Calculated properties

* CaB2O4 (P63): r2SCAN volume 8.9 Å³ per atom [observed: CaB2O4 (Pccn): volume 10.35 Å³/atom (diffraction)]
* Zr<sub>2</sub>Zn<sub>2</sub>Sn (#71): r2SCAN volume 19.1 Å³ per atom
* CoP<sub>2</sub> (#205): r2SCAN volume 13.2 Å³ per atom
* Ga<sub>5</sub>Al<sub>15</sub>O<sub>26</sub> (#166): r2SCAN volume 10.9 Å³ per atom
* Sc<sub>3</sub>Rh<sub>3</sub>SiS<sub>2</sub> (#189): r2SCAN volume 15.1 Å³ per atom
* MoAl4C3 (R-3m): r2SCAN volume 12.3 Å³ per atom
* ScRuN (#72): r2SCAN volume 12.2 Å³ per atom
* ScZr<sub>2</sub>Nb<sub>2</sub>Mn<sub>4</sub>Fe<sub>4</sub>Al<sub>2</sub> (#82): r2SCAN volume 15.3 Å³ per atom
* Cs<sub>5</sub>Ag<sub>5</sub>ZnAs<sub>4</sub> (#10): r2SCAN+rVV10 volume 34.6 Å³ per atom
* ThZrSe2S2 (P21/m): r2SCAN+rVV10 volume 26.2 Å³ per atom
* ZrTiO<sub>3</sub> (#9): r2SCAN+U volume 12.1 Å³ per atom
* MnWO4(SeO3) (R-3m): r2SCAN+U+rVV10 volume 12.9 Å³ per atom